Formula	Space group	Case	Functional	Remark	Result	measured
zinc-blende InN	-	-	LAK	-	V/N 16.2 Å³/atom	InN (P63mc): volume = 15.39 Å³/atom (diffraction)
matlockite (PbFCl)	-	-	LDA	-	calculated bandgap 3.24 eV	band gap = 5.2 eV (single crystal, reflection spectroscopy)
fluorite-type CoSi₂	-	-	SCAN	-	lowest zone-center optical phonon frequency (negative if imaginary) 324.0 cm-1	-
cubic Laves phase ThRu₂	-	-	r2SCAN	-	a-axis lattice constant 7.634 Å; crystal density 12.96 g/cm3; mean nearest-neighbor separation 2.854 Å; shortest Th nearest-neighbour distance 3.165 Å; d_max from Th to its first coordination shell 3.306 Å	a = 7.651 Å
NbTiN2	P4/mmm	+1% biaxial strain in the (100) plane	WC	-	electronic DOS in a window of about ±0.2 eV centered on the Fermi energy 0.449 states/eV per atom; mean magnitude of the group velocity on the Fermi surface 7.972 10⁵ m/s	-
tetragonal Cd₄SnS₃Te₂	#107	-	PBE	-	V/N 26.1 Å³/atom	-
CuPt-ordered GaAlAs₂	-	+0.75% strain applied along the [0001] axis	PBEsol	-	V/N 23.1 Å³/atom	-
trigonal GaAlN₂	#156	+1% isotropic strain within the (0001) plane	PBEsol	-	direction-averaged hole mass mh (harmonic mean) 0.538 mₑ	-
antiperovskite Ca3PbO	Pm-3m	at 2 GPa	HSE03	-	calculated min. direct gap 0.186 eV	-
rhombohedral TaWGe₂	#166	-	PET-OMAD-S (machine-learned potential)	-	Hill shear modulus 33.61 GPa; Young's modulus (Voigt–Reuss–Hill average) 94.68 GPa; elastic constant C11 220.8 GPa; elastic constant C12 131.8 GPa; elastic constant C13 167.6 GPa; elastic constant C33 179.5 GPa	-
Ca2ScNbO6	Pmm2	-	SevenNet-0 (machine-learned potential)	-	V/N 14.0 Å³/atom	-
1T-PtSe2	P-3m1	+1.6% biaxial strain in the (0001) plane	optB88-vdW	doubtful: it relaxed to a cell whose proportions differ from the given one's by over 8%	lowest zone-center optical phonon frequency (negative if imaginary) 156.2 cm-1	-